NiPt8 (space group I4/mmm, No. 139) | DFT-r2SCAN | mean atomic volume: 14.9 Å³/atom
VRe2 (space group I4/mmm), (116) surface | DFT-r2SCAN | work function φ: 4.44 eV
Mn2Fe2GeAs (space group Pmma, No. 51) | DFT-r2SCAN | compression modulus: 101 GPa
Ag2Ru2O7 (space group Fd-3m) | DFT-r2SCAN | maximum local moment m_max: 1.16 μ_B | magnetization: 0.15 T | unsigned degree of spin polarisation at EF: 13 % | energy change from FM to the most stable non-FM ordering: -24 meV per magnetic atom
Pb3Bi24ThTe12Se12S4 (space group Cm, No. 8), (001) surface plane | RPBE | DFT-RPBE adsorption energy Ead of molecularly adsorbed H2O: -0.24 eV
MgIn2 (space group I4/mmm, No. 139), (102) surface plane | r2SCAN+rVV10 | γ_surf: 0.53 J m-2
AgCrO4 (space group Cmcm, No. 63) | r2SCAN+U | net magnetic moment μ: 0.00 Bohr magnetons per atom
Ti47VCoGe47 (space group Pm, No. 6) | DFT-r2SCAN | formation energy: -0.61 eV atom⁻¹
MgNiPt4Zn4 (space group P-1, No. 2), (201) surface plane, slab: large | DFT-r2SCAN | ΔE_H* (r2SCAN): -0.66 eV | ΔE_S* (r2SCAN): -1.84 eV | difference in adsorption energies (H minus S) at the r²SCAN level: 1.18 eV
K2InCr2VS8 (space group C2/m, No. 12) | DFT-r2SCAN (remark: the magnetic order is undecided) | maximum local moment m_max: 2.76 μ_B | magnetization: 0.21 T | unsigned degree of spin polarisation at EF: 98 % | energy change from FM to the most stable non-FM ordering: 0.0 meV per magnetic atom
Ca2PbO4 (calcium plumbate) (space group Pbam, No. 55) | DFT-HSE06 | theoretical band gap: 2.87 eV [expt.: optical gap 2.94 eV (from a Tauc plot, at an unstated temperature, by diffuse reflectance, on a powder)]
TaB (tantalum monoboride) (space group I41/amd, No. 141) | DFT-r2SCAN | ρ: 14.18 g/cm3 | decomposition energy (negative if stable): 22 meV/atom | cohesion energy: 7.94 eV atom⁻¹ | D(EF): 0.22 per eV per atom [expt.: TaB (orthorhombic, Cmcm): density 14.29 g/cm³ (X-ray density)]
Ta6Ni30Cu6TlTe6 (space group Cmmm, No. 65) | r2SCAN+rVV10 | formation energy: -0.22 eV atom⁻¹
Ac2S3 (space group Pnma) | DFT-HSE06 | formation energy: -2.43 eV atom⁻¹
ordered Ga0.5Al0.5F3 (space group Fm-3m, No. 225), (100) surface plane | DFT-r2SCAN | γ_surf: 0.93 J m-2
Ba2SrBeO4 (space group C2/c, No. 15) | DFT-HSE06 | theoretical smallest direct band-gap energy Eg,dir: 4.40 eV
Dy15AsO24 (space group R3, No. 146) | DFT-r2SCAN | mean atomic volume: 14.9 Å³/atom
Sr2Mn2O5 (space group Pbam, No. 55) | r2SCAN+U | mean atomic volume: 12.6 Å³/atom [expt.: volume 12.58 Å³/atom (diffraction)]
rhombohedral BTO | DFT-r2SCAN | shear elastic modulus: 52 GPa | elastic modulus (E): 137 GPa [expt.: BaTiO3 (P4mm): Young's modulus 110 GPa (298 K, poled ceramic); BaTiO3 (tetragonal, P4mm): shear modulus 67 GPa (293 K, polycrystal average from single-crystal data)]
AcB3O6 (space group R-3c, No. 167) | r2SCAN+rVV10 | shear elastic modulus: 11.1 GPa | elastic modulus (E): 31.8 GPa
In2Al3P5 (space group Cmc21) | DFT-r2SCAN | shear elastic modulus: 43 GPa | elastic modulus (E): 110 GPa
In2Ti4N3 (space group R-3m, No. 166), (0001) surface plane | DFT-r2SCAN | work function φ: 3.89 eV
Gd2Zr2O7 (gadolinium zirconate) (space group Amm2, No. 38) | DFT-r2SCAN | net magnetic moment μ: 0.00 Bohr magnetons per atom
Re4CN (space group P-6m2, No. 187), (0001) surface plane | learned potential, on a structure that it relaxed and DFT didn't | MLIP adsorption energy of H (MLIP-relaxed structure, no DFT relaxation): -0.81 eV | MLIP adsorption energy of N (MLIP-relaxed structure, no DFT relaxation): 0.08 eV | ΔE_H* − ΔE_N* (ML potential, geometry relaxed by the same potential and not by DFT): -0.90 eV